DFT results

Within LAK, tetragonal Ta2Co in #140 is found to have a D(E) averaged from about 0.2 eV below to about 0.2 eV above EF of 0.934 states/eV per atom. rhombohedral Bi in #166 (+1.6% biaxial strain in the (11-20) plane, other dimensions held) was studied in DFT-r2SCAN, where its D(E) averaged from about 0.2 eV below to about 0.2 eV above EF equals 0.078 states/eV per atom, its E(ε) − E(0) equals 3.688 meV per atom and its average in-plane stress (σxx + σyy)/2 (tensile > 0) equals 0.977 GPa. orthorhombic Nb3VSn2 in #38 was studied in DFT-PBEsol, where its D(E) averaged from about 0.2 eV below to about 0.2 eV above EF equals 0.565 states/eV per atom, its G_VRH equals 81.55 GPa, its Young's modulus (Voigt–Reuss–Hill average) equals 209.7 GPa, its polycrystalline Poisson's ratio ν (Hill average) equals 0.286, its longitudinal wave velocity of the polycrystalline aggregate equals 5.575 km/s and its polycrystalline transverse sound velocity equals 3.054 km/s. Cu6AuAl in P-6m2 was studied in HISS (remark: doubtful), where its D(E) averaged from about 0.2 eV below to about 0.2 eV above EF equals 0.159 states/eV per atom. cubic Zn2Al in #225 was studied in vdW-DF3-opt2, where its D(E) averaged from about 0.2 eV below to about 0.2 eV above EF equals 0.334 states/eV per atom and its average electron speed at the Fermi level equals 12.45 10⁵ m/s. Within DFT-PBEsol, CaAu2Ge2 in I4/mmm is found to have a D(E) averaged from about 0.2 eV below to about 0.2 eV above EF of 0.300 states/eV per atom, a direction-averaged Drude plasma frequency of 5.812 eV, an ωp (basal plane) of 5.147 eV, a Drude ħω_p (c-axis component) of 6.953 eV, a direction-averaged ρλ of 14.03 10⁻¹⁶ Ω m² and a resistivity–mean free path product in the basal plane of 17.24 10⁻¹⁶ Ω m². hexagonal TiNiGa in #189 was studied in vdW-DF-cx, where its D(E) averaged from about 0.2 eV below to about 0.2 eV above EF equals 0.666 states/eV per atom. Within DFT-r2SCAN, cubic HfIrAl in #216 is found to have a D(E) averaged from about 0.2 eV below to about 0.2 eV above EF of 1.729 states/eV per atom and an average electron speed at the Fermi level of 1.958 10⁵ m/s. Within DFT-r2SCAN, tetragonal Ti2Pd3Ag in #99 (on the lattice of Hf2Pd3Ag) is found to have a D(E) averaged from about 0.2 eV below to about 0.2 eV above EF of 0.453 states/eV per atom, a direction-averaged Drude plasma frequency of 3.645 eV, an ωp (basal plane) of 3.899 eV, a Drude ħω_p (c-axis component) of 3.074 eV, a direction-averaged ρλ of 18.17 10⁻¹⁶ Ω m² and a resistivity–mean free path product in the basal plane of 15.55 10⁻¹⁶ Ω m². Within DFT-HSE06, tetragonal LiZrIn6 in #123 is found to have a D(E) averaged from about 0.2 eV below to about 0.2 eV above EF of 0.328 states/eV per atom. tetragonal Sr2SiAl7 in #115 was studied in DFT-PBEsol, where its D(E) averaged from about 0.2 eV below to about 0.2 eV above EF equals 0.311 states/eV per atom. Co2Sn3 in P-3m1 was studied in DFT-PBEsol, where its D(E) averaged from about 0.2 eV below to about 0.2 eV above EF equals 0.514 states/eV per atom, its G_VRH equals 43.01 GPa, its Young's modulus (Voigt–Reuss–Hill average) equals 115.4 GPa, its second-order elastic constant C11 equals 163.9 GPa, its second-order elastic constant C12 equals 94.86 GPa and its second-order elastic constant C13 equals 94.32 GPa. Within r2SCAN+rVV10, tetragonal Mg6In2O in #123 (remark: doubtful: the average over energy may be far from the value at the Fermi level itself, and can even change the other way) is found to have a D(E) averaged from about 0.2 eV below to about 0.2 eV above EF of 0.294 states/eV per atom. Within DFT-PBEsol, tetragonal FePt2Ni in #123 (+1% biaxial strain in the (001) plane, other dimensions held) is found to have a D(E) averaged from about 0.2 eV below to about 0.2 eV above EF of 0.882 states/eV per atom, an average electron speed at the Fermi level of 3.236 10⁵ m/s, a spin polarization around the Fermi energy of -55.56 %, a maximum site-projected spin moment of 3.199 Bohr magnetons, an E(ε) − E(0) of 4.491 meV per atom and an average in-plane stress (σxx + σyy)/2 (tensile > 0) of 5.265 GPa. orthorhombic LaYPt2 in #38 was studied in HISS, where its D(E) averaged from about 0.2 eV below to about 0.2 eV above EF equals 0.531 states/eV per atom and its average electron speed at the Fermi level equals 5.572 10⁵ m/s. cubic CuO in #216 (+2.4% uniaxial strain along [110], other dimensions held) was studied in HISS (remark: doubtful: the cells may differ in a second way, such as a distortion that only some of them made, so their differences needn't come from the stated change), where its D(E) averaged from about 0.2 eV below to about 0.2 eV above EF equals 0.676 states/eV per atom, its average electron speed at the Fermi level equals 4.159 10⁵ m/s, its E(ε) − E(0) equals -2.593 meV per atom and its uniaxial normal stress (compression negative) equals 0.212 GPa. Within HSE12s, tetragonal ZrIr2Zn in #123 (-1.5% biaxial strain in the (110) plane) is found to have a D(E) averaged from about 0.2 eV below to about 0.2 eV above EF of 0.134 states/eV per atom, an E(ε) − E(0) of 9.299 meV per atom and an average in-plane stress (σxx + σyy)/2 (tensile > 0) of -6.626 GPa. hexagonal Ti3Ir2NiSi3 in #189 was studied in optPBE-vdW, where its D(E) averaged from about 0.2 eV below to about 0.2 eV above EF equals 0.910 states/eV per atom. Within optB86b-vdW, cubic CmNi2 in #227 (remark: not the ground state) is found to have a D(E) averaged from about 0.2 eV below to about 0.2 eV above EF of 0.416 states/eV per atom, a spin polarization around the Fermi energy of -11.28 % and a maximum site-projected spin moment of 6.567 Bohr magnetons. Rh3ZnGa2 in P4/mmm was studied in v2-sregTM, where its D(E) averaged from about 0.2 eV below to about 0.2 eV above EF equals 0.219 states/eV per atom. In the lab, unstrained CaMn2P2 (P-3m1) shows an ordered moment of 4.2 μB (single crystal, for Mn, 6 K, single-crystal neutron diffraction). Within DFT-PBEsol, trigonal CaMn2P2 in #164 (-1.5% uniaxial strain along [0001]) is found to have a D(E) averaged from about 0.2 eV below to about 0.2 eV above EF of 0.678 states/eV per atom, a spin polarization around the Fermi energy of 10.22 %, a maximum site-projected spin moment of 1.632 Bohr magnetons, an E(ε) − E(0) of 1.877 meV per atom and a uniaxial normal stress (compression negative) of -2.467 GPa. Within DFT-HSE06, rhombohedral CaNi2Cd in #166 (on the lattice of BaNi2Cd) is found to have a D(E) averaged from about 0.2 eV below to about 0.2 eV above EF of 0.408 states/eV per atom and an average electron speed at the Fermi level of 6.338 10⁵ m/s. Within DFT (LDA), tetragonal BaMg2PtSi in #107 is found to have a D(E) averaged from about 0.2 eV below to about 0.2 eV above EF of 0.465 states/eV per atom. tetragonal MgYSn2 in #123 was studied in DFT-r2SCAN, where its D(E) averaged from about 0.2 eV below to about 0.2 eV above EF equals 0.435 states/eV per atom and its average electron speed at the Fermi level equals 7.468 10⁵ m/s.